Calculated properties

Task: estimate the PET-OMat-S (machine-learned potential) result for ZnFeIr2 (Fm-3m).
Answer: lowest optical phonon at the zone centre (negative if imaginary) 142.3 cm⁻¹

Task: estimate the r²SCAN result for V15Fe (#65).
Answer: density of states within about 0.4 eV of the Fermi level 1.393 states/eV per atom

Task: estimate the PET-OMAD-S (machine-learned potential) result for alpha-PbO2 (Pbcn) (+1.6% uniaxial strain along [001]).
Answer: volume 14 Å³/atom
As measured, unstrained PbO2 (Pbcn) has a volume of 13.49 Å³/atom (diffraction).

Task: estimate the WC result for Pt10SnPb (#47).
Answer: density of states within about 0.4 eV of the Fermi level 0.848 states/eV per atom

Q: What does r²SCAN give for YLuH2O2S2 (#6) ((001) in-plane biaxial strain of +2.4%)?
A: The longest distance from O to its first shell of neighbours is 0.973 Å and the strain normal to the (001) plane is -1.886 %.

Task: estimate the PBEsol result for LiHf2Cl6 (#162) (under an applied pressure of 1 GPa).
Answer: density of states within about 0.2 eV of the Fermi level 0.748 states/eV per atom

Q: What does HSE06 give for ordered Mo0.5W0.5Co2Ni (#65) ((010) in-plane biaxial strain of +2.4%)?
A: The volume is 11 Å³/atom.

Task: estimate the r²SCAN result for CrMn2Co (Fm-3m) (+2.4% biaxial strain in the (110) plane).
Answer: density of states within about 0.2 eV of the Fermi level 1.140 states/eV per atom, mean Fermi velocity 1.830 10⁵ m/s, spin polarisation near the Fermi level 59.74 %, largest spin moment on one atom 3.421 μB, orbital moment of the most magnetic element 0.011 μB and energy relative to the unstrained cell 2.420 meV/atom

Task: estimate the r²SCAN result for MoRu6Co (#35) (-1.6% [010] uniaxial strain).
Answer: lattice constant a 5.431 Å, lattice constant b 8.370 Å, lattice constant c 4.685 Å, density 11.87 g/cm³, mean distance to the nearest neighbour 2.591 Å and shortest distance from Ru to its first shell of neighbours 2.580 Å

Task: estimate the GW (G0W0@PBE) result for ordered SnS1.5Se0.5 (#2).
Answer: theoretical band gap 1.8 eV

Q: What does LDA give for Cr2NiAu (#123)?
A: The magnetocrystalline anisotropy per volume (positive for an easy axis) is 1.270 MJ/m³, the orbital moment of the most magnetic element is 0.000 μB, the Poisson's ratio (Hill average) is 0.271, the longitudinal speed of sound in a polycrystal is 5.524 km/s, the transverse speed of sound in a polycrystal is 3.096 km/s and the elastic Debye temperature is 444.8 K.

Q: What does PBEsol+DMFT give for NbCr3C4 (#221) (under biaxial strain of -3% in the (001) plane, other dimensions fixed)?
A: The largest lasting moment of a d shell in the paramagnet is 0.629 μB, the largest instantaneous moment of a d shell is 1.982 μB and the mass enhancement of the quasiparticles is 1.609.

Task: estimate the MACE-MPA-0 (machine-learned potential) result for VWCN (#156) (+0.8% [1-100] uniaxial strain).
Answer: energy relative to the unstrained cell 0.519 meV/atom and uniaxial stress, positive in tension 2.164 GPa

Task: estimate the PBEsol result for Sc4FeZn (P4/mmm).
Answer: density 4.388 g/cm³, mean distance to the nearest neighbour 2.739 Å, lattice constant a 3.163 Å, lattice constant c 11.39 Å and mean distance from the Sc site to its first shell of neighbours 3.088 Å

Task: estimate the r2SCANh result for ordered Al0.4Ga0.6P0.8As0.2 (#160).
Answer: theoretical smallest direct gap 2.561 eV

Task: estimate the r²SCAN result for Sc2Mg3Ge (#6).
Answer: density of states within about 0.2 eV of the Fermi level 0.825 states/eV per atom